First-principles data

| Formula | Symmetry | Method | Volume per atom [Å3/atom] | measured |
|---|---|---|---|---|
| tantalum(IV) sulfide | R-3m | PBE+D3(BJ) | 18.8 | TaS2 (Fmm2): volume 35.06 Å³/atom (diffraction) |
| Ag<sub>5</sub>PS<sub>4</sub> | Cmc2<sub>1</sub> | r²SCAN | 20.4 | - |
| PdPt<sub>2</sub>Co<sub>3</sub>O<sub>6</sub> | C2/m | PET-OMat-S (machine-learned potential) | 10.5 | - |
| Sr3SnTi2O9 | Cmmm | PBE | 12.9 | - |
| CoZn | P-6m2 | PET-OMat-S (machine-learned potential) | 12.2 | - |
| GeSc<sub>2</sub>Te<sub>4</sub> | I-4m2 | LDA | 27.4 | - |
| SnSiO4 | Pmn21 | r²SCAN | 9.9 | - |
| WTiSi2 | Imm2 | PBEsol | 14.4 | - |
| Hg<sub>2</sub>Al<sub>3</sub>InSe<sub>8</sub> | C2 | PET-OMAD-S (machine-learned potential) | 25.9 | - |
| HfSnS<sub>4</sub> | Cm | MACE-MPA-0+D3(BJ) (machine-learned potential) | 21.9 | - |
| Li<sub>9</sub>BiSb<sub>2</sub> | Immm | PBEsol | 17.5 | - |
| Ta2AsP | P-6m2 | PBE | 16.8 | - |
| In<sub>2</sub>NP | P3m1 | PET-OMAD-S (machine-learned potential) | 20.2 | - |
| Sc<sub>2</sub>AlInO<sub>6</sub> | R3 | MACE-MPA-0 (machine-learned potential) | 11.4 | - |
| antifluorite Mg2Ge | Fm-3m | PBE | 22.1 | - |
| BiSbSe<sub>2</sub>Te | R3m | PBE+D3(BJ) | 28.8 | - |